Calculated properties

## Bi2CdS4 (C2/m, No. 12), on the r2SCAN+rVV10 structure
HSE06 with spin-orbit coupling results
calculated band-gap energy: 1.51 eV

## brucite Mg(OH)2 (P-3m1)
HSE06+D3 results
highest Γ-point phonon frequency including LO-TO splitting: 3924 cm⁻¹

## spinel-type C4HgK2N4
r²SCAN+D4 results
G (polycrystalline average): 2.44 GPa
isotropic Young's modulus: 6.99 GPa
Poisson's ratio of a randomly oriented polycrystal: 0.433
single-crystal elastic constant C11: 22.4 GPa
single-crystal elastic constant C12: 15.0 GPa
single-crystal elastic constant C13: 15.0 GPa

## L21 GeMnRh2
r²SCAN+rVV10 results
net magnetic moment μ: 1.25 μB per atom
measured: saturation moment per atom = 1.155 μB (saturation magnetisation)

## defect chalcopyrite CdGa2S4
PBE+D3 results
volume: 22.3 Å3/atom
measured: volume = 22.37 Å³/atom (diffraction)

## Ba3ClO10P3 (Pca2_1, No. 29)
r²SCAN results
lattice constant b: 5.608 Å
c-axis lattice parameter: 14.198 Å
measured: a = 14.277, b = 5.597, c = 14.159 Å (293 K, diffraction, on the paper's own axes)

## Na2Ga2GeS6 (Fdd2)
r²SCANh results
E_form: -0.99 eV atom⁻¹

## rock-salt AsYb
r²SCAN0 results
E_form: -1.07 eV atom⁻¹
measured: formation enthalpy = -61.8 kcal/mol (NaCl structure)

## NaCl-type AsPr
BLYP results
remark: 4f levels left out
calculated band-gap energy: 0.00 eV

## ZrSe3 (P21/m), on the r2SCAN+rVV10 structure
G0W0@r²SCAN results
calculated band-gap energy: 1.30 eV
measured: optical gap = 1.25 eV (ZrSe3 type)

## ZB AsIn
RPBE results
E_form: -0.23 eV atom⁻¹
measured: formation enthalpy = -59.99 kJ/mol (298 K, tin solution calorimetry)

## BN (F-43m)
HSE06+D3 results
unit-cell parameter a: 3.580 Å
measured: a = 3.615 Å (zincblende, 298 K)

## inverse spinel CoGa2O4 (Imma, No. 74)
r²SCANh results
E_form: -1.93 eV atom⁻¹

## pyrite-type MnTe2
r²SCAN+rVV10 results
unit-cell parameter a: 6.898 Å
measured: a = 6.94 Å (cP12)

## spinel CdCr2S4
LDA results
remark: in its own antiferromagnetic order
net magnetic moment μ: 0.00 μB per atom
measured: saturation moment per atom = 0.843 μB (spinel)

## alpha-BaZn2As2 (Pnma)
r²SCAN results
calculated Eg^dir: 0.52 eV

## cubic Cl3CsSn (Pm-3m, No. 221)
MS2 results
volume: 35.1 Å3/atom
measured: volume = 33.35 Å³/atom (diffraction)

## layered perovskite O4RuSr2
B3LYP results
E_form: -2.34 eV atom⁻¹

## orthorhombic Sb2Se3 (Pnma, No. 62)
HSE06+D3 results
unit-cell parameter a: 11.498 Å
lattice constant b: 3.930 Å
c-axis lattice parameter: 11.348 Å
measured: a = 11.68, b = 3.98, c = 11.58 Å (diffraction, on the paper's own axes)

## CePO4 (P21/c)
revTPSS results
unit-cell parameter a: 6.459 Å
lattice constant b: 7.049 Å
c-axis lattice parameter: 8.223 Å
unit cell parameter beta: 126.17 deg
measured: b = 7.025 Å (powder X-ray diffraction, on the paper's own axes)

## L21 InPd2Ti
r²SCAN+D3 results
volume: 16.1 Å3/atom

## Al14Ca12O33 (I-4, No. 82)
BLYP results
remark: the highest of several in any direction
zone-center LO phonon frequency: 883 cm⁻¹

## P-phase NaNbO3 (Pbcm)
MS2 results
unit-cell parameter a: 5.499 Å
lattice constant b: 5.580 Å
c-axis lattice parameter: 15.432 Å
measured: a = 5.503, b = 5.568, c = 15.516 Å (diffraction, on the paper's own axes)

## L12 Pt3Tm
rVV10 results
volume: 17.7 Å3/atom
measured: volume = 16.48 Å³/atom (diffraction)

## Sr2Nb2O7 (Cmc21)
PBE+D3 results
volume: 13.9 Å3/atom
measured: volume = 13.58 Å³/atom (diffraction)

## Ba3Zr2S7 (P42/mnm)
r²SCAN results
E_form: -2.19 eV atom⁻¹

## AsCu4KS4 (P2_1, No. 4)
GGA-PBE results
unit-cell parameter a: 6.580 Å
lattice constant b: 6.458 Å
c-axis lattice parameter: 9.682 Å
unit cell parameter beta: 103.20 deg

## Bi4Pb7Se13 (C2/m, No. 12)
AM05 results
E_form: -0.46 eV atom⁻¹

## α-NiS (P6_3/mmc, No. 194)
GGA-PBE results
compression modulus: 137 GPa
measured: bulk modulus = 156 GPa (NiAs type, isothermal, powder XRD)

## 2H-S2Sn (P-3m1, No. 164)
optB88-vdW results
single-crystal elastic constant C33: 28.5 GPa
single-crystal elastic constant C44: 9.5 GPa
single-crystal elastic constant C66: 43.2 GPa
measured: C33 = 39 GPa (2H (also labelled 1T), trigonal berndtite, single crystal, 295 K, rho*v_L^2 from time-domain Brillouin scattering velocity)

## S4Sc2Zn thiospinel
rVV10 results
volume: 21.0 Å3/atom

## HoRh2 (Fd-3m, No. 227)
vdW-DF3-opt2 results
E_form: -0.77 eV atom⁻¹